Calculated properties

crystal & space group & case & functional & remark & result & observed \\
\hline
lead mercury selenide PbHgSe2 & #160 & two-dimensional crystal, 2-layer & DFT-LDA & - & calculated band gap Eg 0.42 eV & - \\
tantalum vanadium oxide TaVO5 & #26 & - & DFT (r2SCAN) & - & average volume per atom 11.9 Å³ per atom & TaVO5 (Pnma): volume = 16.19 Å³/atom (diffraction) \\
(11-20)-oriented Al2AsSb surface & #160 & t_film = 10.5 Å & DFT-LDA & - & ionisation energy 5.02 eV & - \\
(11-20)-oriented CdSiN2 surface & #160 & t_film = 7.8 Å & DFT (PBEsol) & - & surface energy per unit area 0.54 J m⁻² & - \\
(11-20)-oriented Hg2ZnS2Se surface & #156 & t_film = 8.3 Å & DFT (PBE) & - & surface energy per unit area 0.11 J m⁻² & - \\
KRbAgAlF6 & #216 & - & DFT (PBEsol) & - & average volume per atom 14.9 Å³ per atom & - \\
(110)-oriented intermetallic MnNiAl2 surface & #123 & t_film = 3.9 Å & DFT (PBE) & - & density of states N(E) averaged over approximately EF ± 0.2 eV 0.692 states/eV per atom; spin polarization near the Fermi level 14.69 %; maximum local spin moment 2.345 Bohr magnetons & - \\
Pt2Si (diplatinum silicide) & #62 & - & DFT (PBEsol) & - & a-axis length 6.448 Å; b-axis lattice constant 3.636 Å; c lattice constant 7.400 Å; ρ_calc 16.01 g/cm^3; average nearest-neighbor distance 2.362 Å; minimum interatomic distance 2.328 Å & Pt2Si (I4/mmm): density = 16.268 g/cm³ (X-ray) \\
(110)-oriented ε-FeSi-type nickel monosilicide surface & - & t_film = 9.6 Å & AM05 & - & vacuum work function 4.65 eV & NiSi (Pnma): work function = 4.82 eV \\
Ti4S2Se3Te3 & P3m1 & Br substituting for Te (site 3 of 3), 1 in 9 & PBE+D3(BJ) & - & substitutional energy -1.23 eV & - \\
Hg2Zn2S3Se & #156 & neutral Hg vacancy (next to 1 S and 3 Se), 32-atom cell, μi = μi(pure element) & SevenNet-0 (machine-learned potential) & - & defect formation energy 0.65 eV & - \\
In6Se5S & #8 & - & SevenNet-l3i5+D3(BJ) (machine-learned potential) & - & average volume per atom 29.2 Å³ per atom & - \\
Pt2Ni & - & (0001) film, about 13 Å thick ({111} on the underlying cubic axes), with Ir for the outermost Pt & DFT-LDA & - & vacuum work function 5.80 eV & - \\
intermetallic RuCo5Al6 & #123 & - & WC & - & density of states N(E) averaged over approximately EF ± 0.4 eV 0.423 states/eV per atom & - \\
antifluorite Na2Se & Fm-3m & (110) surface, 9.7 Å film & DFT (PBEsol) & doubtful: it includes the strain energy of another functional's geometry & surface energy per unit area 0.36 J m⁻² & - \\
TiNbSi4 & P21/m & - & SevenNet-0 (machine-learned potential) & - & formation energy -0.57 eV per atom & - \\